Simulation summary

## trigonal HgCa2O3 (space group P-3m1, No. 164)
r2SCAN results
remark: without LO-TO splitting
ω_max(Γ): 475 cm-1

## tetragonal CSe2 (space group P42/mnm, No. 136)
HSE06+BSE results
ground-state direct-exciton binding energy: 2.230 eV
optical gap (lowest bright exciton): 2.618 eV

## tetragonal Cd4N3 (space group I4/mmm, No. 139)
PBEsol results
E_f: 0.7 eV per atom

## tetragonal ordered BaMg0.75Cd0.25 (space group P4/mmm, No. 123)
AM05 results
average volume per atom: 39 Å^3/atom

## SrCa3Zn2N2As2 (space group Pm)
PET-OMat-S (machine-learned potential) results
bulk elastic modulus: 56 GPa

## L12 Fe3Ga (space group Pm-3m)
LDA (VWN) results
N(E) within ~0.2 eV of E_F: 0.642 states/eV per atom
mean Fermi velocity ⟨v_F⟩: 2.562 10⁵ m/s
near-E_F spin polarization: 3.17 %
highest spin moment of any atom: 2.265 μ_B
observed: Fe3Ga (Fm-3m): ordered moment 2.5 μB (for Fe)

## tetragonal Ag2Nb5 (space group I4/mmm, No. 139), under biaxial strain of +1.2% in the (110) plane
PBEsol results
average volume per atom: 18 Å^3/atom

## tetragonal ordered Sn0.5Si0.5As (space group I-42d, No. 122)
PET-MAD-S 1.6 (machine-learned potential) results
average volume per atom: 24 Å^3/atom

## trigonal TiSc2C3 (space group P-3m1, No. 164)
PBEsol results
E_f: -0.4 eV per atom

## orthorhombic Al2CoSO8 (space group Cmmm, No. 65)
PBEsol results
average volume per atom: 8 Å^3/atom

## trigonal Pt3SnTe8 (space group P-3m1, No. 164)
HSE06+D3(BJ) results
N(E) within ~0.4 eV of E_F: 0.275 states/eV per atom

## orthorhombic AlGaZn2La (space group Imm2, No. 44), under biaxial strain of +0.5% in the (001) plane
r2SCAN results
lattice parameter along the a axis: 4.265 angstrom
b lattice parameter: 4.282 angstrom
c: 10.78 angstrom
theoretical density: 6.180 g/cm³
mean nearest-neighbour (NN) spacing: 2.667 angstrom
min. Al–1NN distance: 2.557 angstrom

## orthorhombic CrZr2Hf2N5 (space group Immm, No. 71), ferromagnetic (001) sheets with alternating magnetization
HISS results
N(E) within ~0.4 eV of E_F: 0.221 states/eV per atom
highest spin moment of any atom: 3.121 μ_B

## Rb2NaNF6 (space group Fm-3m), on the lattice of Cs2NaNF6
r2SCAN results
remark: doubtful
harmonic mean of the directional hole effective masses: 7.231 m0

## orthorhombic CrTi6Sb2 (space group Amm2, No. 38)
PBEsol results
longest Sb bond length in the first coordination shell: 2.824 angstrom

## tetragonal Cu9Pd2Pt (space group I4/mmm, No. 139), I4/mmm chemical order, 67% hetero-pairs
EAM (force field) results
bulk elastic modulus: 112 GPa

## In4Ga2Te3Se3 (space group P3m1), at 4 GPa
MACE-MPA-0+D3(BJ) (machine-learned potential) results
average volume per atom: 27 Å^3/atom

## Na2BaMnP2O8 (space group P-3m1)
HSE06 results
E_f: -2.6 eV per atom

## KFeSe2 (space group C2/c), +0.75% biaxial strain in the (001) plane
HSE06 results
computed bandgap energy: 2.0 eV

## monoclinic Hg3PbTeSe3 (space group Cm, No. 8)
M08-SO results
computed E_g (direct): 2.759 eV

## orthorhombic PdEr2BaO5 (space group Immm, No. 71)
PET-OMat-S (machine-learned potential) results
average volume per atom: 15 Å^3/atom

## AgAl2S4 (space group P-42m)
r2SCAN results
theoretical density: 3.122 g/cm³
mean nearest-neighbour (NN) spacing: 2.298 angstrom
lattice parameter along the a axis: 5.058 angstrom
c: 6.029 angstrom
mean S-site bond distance (CN = 3): 2.344 angstrom

## rocksalt RbF (space group Fm-3m, No. 225), +2% axial strain in the [001] direction
PBEsol results
electron effective mass m*: 0.47 m0

## C10H6F6N2O2 (space group P-1), at 2 GPa
LDA results
harmonic mean of the directional hole effective masses: 3.282 m0